First-principles data

At the DFT-PBEsol level, KRbHgTe (F-43m) shows an elastic tensor component C44 of 12.07 GPa, a median energy of optical transitions of 2.983 eV, a Voigt-Reuss-Hill Poisson ratio ν_VRH of 0.257, a vL (polycrystal) of 2.360 km/s, a transverse acoustic velocity vT in polycrystalline form of 1.349 km/s and an elastic-constant Debye temperature TD of 134.9 K. At the DFT-HSE06 level, YSc2InN (P4/mmm) (-0.75% [110] uniaxial strain) shows a calculated VBM–CBM gap of 0.00 eV. According to GAM, YScV2O8 (I-4) has a hole effective mass (harmonic mean over directions) of 2.105 mₑ. At the DFT-r2SCAN level, BAl3P2Sb2 (Cm) shows a mean distance d_avg of the 4 nearest atoms from the B site of 2.274 Å. At the r²SCAN+D3(BJ)-ATM level, FrTl2NbS4 (I-42m) shows a hole effective mass (harmonic mean over directions) of 0.723 mₑ. According to PET-MAD-S 1.6 (machine-learned potential), Sc6AgAuIn4 (I4/mmm) has a lowest optical phonon frequency at Γ (imaginary shown as negative) of 50.55 cm-1. According to SevenNet-0 (machine-learned potential), CuGaSi2O6 (R32) has an average volume per atom of 8.8 A^3/atom. At the DFT-r2SCAN level, GaAlN2 (P3m1) shows an energy relative to the P-4m2 phase of -7.58 meV/atom. At the DFT-PBEsol level, FrNaHgS2 (I-4m2) shows an elastic tensor component C13 of 14.21 GPa, an elastic tensor component C33 of 33.29 GPa, an elastic tensor component C44 of 10.20 GPa, a Voigt-Reuss-Hill Poisson ratio ν_VRH of 0.266, a vL (polycrystal) of 2.630 km/s and a transverse acoustic velocity vT in polycrystalline form of 1.485 km/s. At the WC level, KIrSe2 (P-3m1) shows a calculated VBM–CBM gap of 0.88 eV. At the DFT-r2SCAN level, CsAlF4 (P4/mmm) shows a length of lattice vector a of 3.720 Å, a c-axis length of 6.493 Å, a D_calc of 4.358 g/cm³, a mean nearest-neighbour (NN) spacing of 2.002 Å and an average distance from Al to its 6 nearest neighbors of 1.825 Å. According to r²SCAN+D3(BJ), δ-gallium monoselenide (P63mc) (+1% [1-100] uniaxial strain) has a lowest optical phonon frequency at Γ (imaginary shown as negative) of 12.30 cm-1. According to DFT (LDA), Co2NiSi6 (P-3m1) has a formation energy of -0.60 eV per atom. According to DFT (LDA), InAlGaAs2Sb (Cm) has an excess enthalpy over a mechanical mixture of Cm InGa2As2Sb and Cm InAl2As2Sb of 7.885 meV/atom. According to HSE06+D3(BJ), InSbS3 (C2/m) has a formation energy of -0.52 eV per atom. According to DFT (LDA), PbBi2S4 (R-3m) has a lowest optical phonon frequency at Γ (imaginary shown as negative) of 36.53 cm-1. According to MACE-MPA-0+D3(BJ) (machine-learned potential), LuGaAl2Se6 (R3m) has a Hill-averaged shear modulus GH of 18.52 GPa, a VRH-averaged elastic modulus E of 48.43 GPa, an elastic tensor component C11 of 87.26 GPa, an elastic tensor component C12 of 34.08 GPa, an elastic tensor component C13 of 20.29 GPa and an elastic tensor component C33 of 62.69 GPa. At the DFT-PBEsol level, B4P2AsSb (R3m) shows a bulk modulus B0 of 141 GPa. At the AFQMC level, cubic gallium monophosphide shows a bulk modulus B0 of 94 GPa. When GaP (F-43m) is measured, the bulk modulus is 91.43 GPa. At the DFT (LDA) level, Ba2Zn2AsSbF2 (P4mm) (-1.5% uniaxial strain along [100], other dimensions held) shows a strain-induced change in total energy of 1.523 meV/atom and a σ_uniaxial (tensile > 0) of -1.707 GPa. According to PET-OMat-S (machine-learned potential), Ba2Ga3Si3In2 (C2) has a transverse acoustic velocity vT in polycrystalline form of 1.705 km/s and an elastic-constant Debye temperature TD of 195.9 K. According to DFT-PBEsol, Hg2Cd2SeTe3 (Amm2) has an average volume per atom of 32.8 A^3/atom. At the DFT-PBEsol level, Ga5AlN4Sb2 (Pmm2) shows a lowest optical phonon frequency at Γ (imaginary shown as negative) of -293.1 cm-1. At the DFT-HSE06 level, hafnium lead carbide MAX phase ((0001)-plane biaxial strain: +1.5%, cell clamped out of plane) shows an average DOS within approximately ±0.2 eV of the Fermi level of 0.323 states/eV per atom, a strain-induced change in total energy of 8.764 meV/atom and an average in-plane stress (tensile positive) of 4.979 GPa. At the DFT-HSE06 level, Ti2BiSbAs2 (Cm) shows an average DOS within approximately ±0.4 eV of the Fermi level of 0.220 states/eV per atom and an excess enthalpy over a mechanical mixture of Fmm2 Ti2BiSb3 and Fmm2 Ti2BiAs3 of 10.02 meV/atom. At the DFT-PBEsol level, 4H-zinc monosulfide (remark: without LO-TO splitting) shows a maximum zone-center phonon frequency (no LO-TO splitting) of 338 cm-1. As measured, ZnS (F-43m) has a highest zone-centre phonon of 277 cm⁻¹ (Raman scattering at room temperature). According to DFT-r2SCAN, Rb2BaMgSb2 (P-4m2) has a calculated VBM–CBM gap of 0.93 eV. At the HSE12s level, Mo2O3 (R-3c) (+1.5% uniaxial strain along [11-20], other dimensions held) shows an average DOS within approximately ±0.2 eV of the Fermi level of 0.113 states/eV per atom. According to rVV10, Ba5Sr3Au4 (Cm) (remark: doubtful: it includes the strain energy of another functional's geometry) has an excess enthalpy over a mechanical mixture of P-3m1 Ba2Au and P-3m1 Sr2Au of 2.711 meV/atom. According to DFT-HSE06, SrAl2 (P4/nmm) has a calculated VBM–CBM gap of 0.00 eV. According to DFT-HSE06, BaSrFe2O6 (Fm-3m) has an average DOS within approximately ±0.2 eV of the Fermi level of 0.083 states/eV per atom, a spin polarisation in the vicinity of the Fermi level of 100 % and a maximum local spin moment of 3.682 μ_B. According to DFT-HSE06, Sc2O2S (P-3m1) has a calculated VBM–CBM gap of 3.21 eV.